First-principles data

Within r²SCAN+D3(BJ), a (010) slab of Cd4ZnS4Se (Imm2, #44) (8.1 Å thin film) is found to have a calculated lowest direct bandgap of 1.963 eV.
A (11-20) slab of InAlPSb (R3m, #160) (8.4 Å thin film) was studied in HSEsol+SOC, where its calculated lowest direct bandgap equals 1.659 eV.
A (11-20) slab of CuGeAsS (R3m, #160) (9.6 Å thin film) was studied in HSE12s, where its calculated lowest direct bandgap equals 1.084 eV.
The (100) surface of Cs2SnCl2I2 (I4/mmm) (13.8 Å film) was studied in DFT (PBEsol), where its calculated lowest direct bandgap equals 1.666 eV. In experiments on bulk Cs2SnCl2I2 (I4/mmm), the band gap is 2.62 eV.
Within sX-LDA, a (11-20) slab of In2Al2P3As (P3m1, #156) (8.1 Å thin film) is found to have a calculated lowest direct bandgap of 2.192 eV.
Within vdW-DF2, a (100) slab of CdHg2SSe2 (Cmc21, #36) (19.2 Å thin film) is found to have a calculated lowest direct bandgap of 0.309 eV.
A (110) slab of Cs2RbAsF6 (Fm-3m, #225) (10.0 Å thin film) was studied in DFT (PBEsol), where its calculated lowest direct bandgap equals 3.576 eV.
A (010) slab of Al5As3Sb2 (Cm, #8) (8.3 Å thin film) was studied in PBEsol+D3, where its calculated lowest direct bandgap equals 1.148 eV.
Within hybrid DFT (HSE06), LaTl5S4 (C2/m) is found to have a calculated lowest direct bandgap of 1.954 eV.
Within HISS, a sheet of Ti2SnPtSe8 (C2/m) (2 layers) is found to have a calculated lowest direct bandgap of 1.472 eV.
A (001) slab of Sr2SiO4 (Fddd, #70) (12.9 Å thin film) was studied in mTASK (remark: doubtful: the result may have an error that comes from the set-up or the analysis), where its calculated lowest direct bandgap equals 5.829 eV.
Within SOGGA, a (100) slab of ScNbCo2Sb2 (Pmn21, #31) (10.5 Å thin film) (remark: doubtful: the gap is so narrow that the bands may be crossed or inverted) is found to have a calculated lowest direct bandgap of 0.084 eV.
ScPbIO6 (P312, #149) was studied in hybrid DFT (HSE06), where its calculated lowest direct bandgap equals 3.324 eV and its hole effective mass mh* harmonically averaged over directions equals 0.665 m_e.
Within DFT (r2SCAN), PbBiO2F (P21/m) is found to have a calculated lowest direct bandgap of 2.870 eV.
Within DFT-LDA, a (110) slab of RbHgF2Br (P21/m, #11) (7.8 Å thin film) is found to have a calculated lowest direct bandgap of 2.725 eV.
Within hybrid DFT (HSE06), the (001) surface of CaZnO2 (Pnma) (10.7 Å film) is found to have a calculated lowest direct bandgap of 3.546 eV.
A (010) slab of LiAlSe2 (Pna21, #33) (16.5 Å thin film) was studied in MGGAC, where its calculated lowest direct bandgap equals 4.037 eV. In experiments on bulk LiAlSe2 (Pna21), the band gap is 3.6 eV (powder, optical band gap).
Within HISS+SOC, Ga4AlP3As2 (R3m, #160) is found to have a calculated lowest direct bandgap of 2.338 eV.
Within HSE12, a (11-20) slab of BaNiO3 (P63mc, #186) (5.6 Å thin film) is found to have a calculated lowest direct bandgap of 3.488 eV.
An atomically thin sheet of Hf2ZrTiSe8 (P2/m, #10) (N = 2 layers) was studied in r²SCAN+D3(BJ), where its calculated lowest direct bandgap equals 0.376 eV.
A (100) slab of BeAg2SnS4 (I-42m, #121) (7.9 Å thin film) was studied in DFT (PBEsol), where its calculated lowest direct bandgap equals 0.926 eV.
Within hybrid DFT (HSE06), a (010) slab of Be2ZnSe3 (Cc, #9) (16.9 Å thin film) is found to have a calculated lowest direct bandgap of 3.732 eV.
A (100) slab of CsAlSe2 (C2/c, #15) (10.6 Å thin film) was studied in hybrid DFT (HSE06), where its calculated lowest direct bandgap equals 3.084 eV.
Within HSE12s+SOC, the (100) surface of Ga5P4Sb (I-4) (8.8 Å film) is found to have a calculated lowest direct bandgap of 1.635 eV.